PBE+D3(BJ) run on 1T'-MoTe2, freestanding sheet, 1 layer thick finished: workfunction = 4.4 eV [lab value: MoTe2 (1T' (monoclinic), P21/m): work function = 4.5 eV (film, UPS)]
DFT-r2SCAN run on orthorhombic WP, (001) facet, 9.3 Å slab finished: workfunction = 4.9 eV